Computed values

formula  space group  case  theory  remark  ionisation energy [eV]  measured
(11-20) WZ gallium(III) arsenide surface  -  thickness t = 6.1 Å  PBE  -  5.32  GaAs (F-43m): ionisation energy = 5.56 eV
(0001) rh-indium sesquioxide surface  -  thickness t = 9.7 Å  PBEsol  -  6.56  In2O3 (Ia-3): ionisation energy = 8.15 eV
(0001) hafnium monocarbide surface  P6_3/mmc  thickness t = 4.6 Å  WC  -  3.88  -
ZrOS  P3m1  sheet, 1 layer  rev-vdW-DF2  doubtful  5.01  -
(110) cubic cadmium(II) telluride surface  -  thickness t = 9.4 Å  PBE  -  5.31  ionisation energy = 5.78 eV ((110) face)
(100) AlIn2P2Sb surface  Imm2  thickness t = 4.2 Å  HSE06@PBE  -  5.47  -
α-GeSe  Pnma  sheet, 3 layers  PBE  -  4.52  GeSe (orthorhombic (GeS-type, Pnma)): ionisation energy = 5.47 eV (photoemission)
(010) AlGaInP3 surface  Imm2  thickness t = 4.0 Å  HSE06@PBE  -  5.99  -